{"compound": "CoSnF₆", "space_group": "R-3", "method": "r2SCAN", "volume [Å³/atom]": 13.2, "expt.": "volume 13.65 Å³/atom (diffraction)"}
{"compound": "ordered GeS₀.₂Se₀.₈", "space_group": "I4/m", "method": "r2SCAN", "volume [Å³/atom]": 21.6}
{"compound": "CuAl₃", "space_group": "Pm-3m", "method": "PBEsol", "volume [Å³/atom]": 14.8}
{"compound": "VCo3", "space_group": "Pm-3m", "system": "+2.4% biaxial strain in the (001) plane", "method": "TM", "volume [Å³/atom]": 10.8, "expt.": "unstrained VCo3 (P6/mmm): volume 11.21 Å³/atom (diffraction)"}
{"compound": "SnC₂N₂S₂", "space_group": "P-1", "method": "rev-vdW-DF2", "volume [Å³/atom]": 19.5, "expt.": "volume 19.85 Å³/atom (diffraction)"}
{"compound": "AgCd₂InSe₄", "space_group": "Cm", "method": "r2SCAN", "volume [Å³/atom]": 28.5}
{"compound": "LaPdSi₂", "space_group": "Cmcm", "method": "PBEsol", "volume [Å³/atom]": 19.1}
{"compound": "CoAgSn6", "space_group": "R-3", "method": "LDA", "volume [Å³/atom]": 23.0}
{"compound": "Ag₆CdGa", "space_group": "P4/mmm", "method": "HISS", "volume [Å³/atom]": 17.8}
{"compound": "W₃Sn", "space_group": "Pm-3n", "method": "HSE06", "volume [Å³/atom]": 16.6}
{"compound": "Y2ZnSnN4", "space_group": "Pm", "method": "PET-OMAD-S (machine-learned potential)", "volume [Å³/atom]": 15.6}
{"compound": "K₄InBrCl₄", "space_group": "Cm", "system": "+2.4% (001) biaxial strain", "method": "CHGNet 0.3.0 (machine-learned potential)", "volume [Å³/atom]": 34.5}
{"compound": "Ba₂TiSnO₆", "space_group": "P4/mmm", "system": "uniaxial strain ∥ [001]: +0.75%", "method": "PET-OMat-S (machine-learned potential)", "volume [Å³/atom]": 14.0}
{"compound": "orthorhombic PbZrO₃", "system": "+3% (001) biaxial strain", "method": "PBEsol", "volume [Å³/atom]": 14.7, "expt.": "unstrained PbZrO3 (Pbam): volume 14.27 Å³/atom (100 K, diffraction)"}
{"compound": "CuNbO3", "space_group": "C2/m", "system": "+1.5% uniaxial strain along [001]", "method": "PET-MAD-S 1.6 (machine-learned potential)", "volume [Å³/atom]": 13.8, "expt.": "unstrained CuNbO3 (C2/m): volume 13.54 Å³/atom (diffraction)"}
{"compound": "InGa₇Te₂Se₆", "space_group": "P3m1", "system": "at 2 GPa", "method": "BEEF-vdW", "volume [Å³/atom]": 26.8}
{"compound": "Al₄N₂PSb", "space_group": "Cm", "method": "r2SCAN+rVV10", "volume [Å³/atom]": 16.3}
{"compound": "ordered Hg₀.₅Zn₀.₅Se", "space_group": "P-4m2", "system": "Pm ordering, 67% unlike pairs", "method": "PET-OMat-S (machine-learned potential)", "volume [Å³/atom]": 27.0}
{"compound": "LiAgGe₂", "space_group": "P-6m2", "method": "r2SCAN", "volume [Å³/atom]": 33.8}
{"compound": "rock-salt HfC", "space_group": "Fm-3m", "method": "PET-OMat-S (machine-learned potential)", "volume [Å³/atom]": 12.5}
{"compound": "Pb₄SSeTe₂", "space_group": "Imma", "method": "PBEsol", "volume [Å³/atom]": 30.1}
{"compound": "Rb₂HCl", "space_group": "P4/mmm", "method": "OFR2", "volume [Å³/atom]": 31.9}
{"compound": "C₂H₆P₁₀S₂", "space_group": "P-1", "method": "rVV10", "volume [Å³/atom]": 15.6}
{"compound": "C3H5N5", "space_group": "P21/c", "method": "r2SCAN+D3(BJ)", "volume [Å³/atom]": 8.8, "expt.": "volume 9.31 Å³/atom (295 K, diffraction)"}
{"compound": "KLiTlBi", "space_group": "R3m", "method": "LDA", "volume [Å³/atom]": 30.5}
{"compound": "Ru₃Cu₇", "space_group": "Cm", "method": "PBEsol", "volume [Å³/atom]": 12.1}
{"compound": "B2 VRu", "space_group": "Pm-3m", "system": "relaxed from the CsCl structure type", "method": "LDA", "volume [Å³/atom]": 12.8, "expt.": "volume 13.50 Å³/atom (diffraction)"}
{"compound": "C₃H₆N₂S", "space_group": "P2₁/c", "method": "rVV10", "volume [Å³/atom]": 9.3, "expt.": "volume 9.55 Å³/atom (120 K, diffraction)"}
{"compound": "SiGe₃N₄O₂", "space_group": "P1", "system": "+1.5% (001) biaxial strain", "method": "SevenNet-0 (machine-learned potential)", "volume [Å³/atom]": 14.0}
{"compound": "C₁₀H₆Se₂", "space_group": "P-1", "system": "-1% (001) biaxial strain", "method": "HSE06+D3", "volume [Å³/atom]": 12.0, "expt.": "unstrained C10H6Se2 (P-1): volume 12.25 Å³/atom (298 K, diffraction)"}
{"compound": "Hf4MoSi3", "space_group": "I4/mcm", "system": "+1.6% biaxial strain in the (110) plane", "method": "SevenNet-0 (machine-learned potential)", "volume [Å³/atom]": 17.6}
{"compound": "CoNi₅", "space_group": "C2/m", "system": "-1% (001) biaxial strain", "method": "MEAM (force field)", "volume [Å³/atom]": 10.8}